compound, symmetry, system, method, remark, result, experiment
B20 ReSi, -, -, BLYP, -, lattice constant a 4.878 Å, a = 4.775 Å (powder)
KNO3 phase II, -, -, GGA-PBEsol, -, lattice constant a 6.366 Å; lattice constant b 5.405 Å; lattice constant c 9.156 Å, "a = 5.41 Å (oP20, on the paper's own axes)"
Cs2W3O9(TeO3), P63, -, r2SCAN+rVV10, -, formation energy -2.23 eV/atom, -
GaCl3, C2/m, -, HSE06+D3, -, volume 28.6 Å³/atom, volume 29.31 Å³/atom (diffraction)
rhombohedral B4C, -, -, "PET-OMATPES (a learned potential that was trained on r2SCAN), at its own relaxed structure and not DFT's", -, formation energy -0.04 eV/atom, formation enthalpy -17.1 kcal/mol (298 K)
CsCdAuS2, Cmme, on the r2SCAN+rVV10 structure, QSGW, -, theoretical least direct gap 4.56 eV, -
BiNbO4, Pnna, -, RPBE, -, formation energy -1.96 eV/atom, -
Li, Im-3m, -, "PBEsol, at 300 K with vibrations, on the crystal relaxed again in that", -, volume 21.1 Å³/atom, "volume 21.63 Å³/atom (293 K, diffraction)"
Eu3Fe5O12, Ia-3d, -, r2SCAN+rVV10, -, cohesive energy 5.66 eV per atom, -
2H-SnS2, P-3m1, -, r2SCAN+D4, -, elastic constant C33 25.5 GPa; elastic constant C44 8.2 GPa; elastic constant C66 49.4 GPa, "C33 39 GPa (2H (also labelled 1T), trigonal berndtite, single crystal, 295 K, rho*v_L^2 from time-domain Brillouin scattering velocity)"
cubic NiO, -, -, vdW-DF3-opt2, in its own antiferromagnetic order, net magnetic moment 0.00 μB/atom, -
Sr(OH)2, Pnma, -, "PET-MAD (a learned potential that was trained on r2SCAN), at its own relaxed structure and not DFT's", -, volume 11.6 Å³/atom, -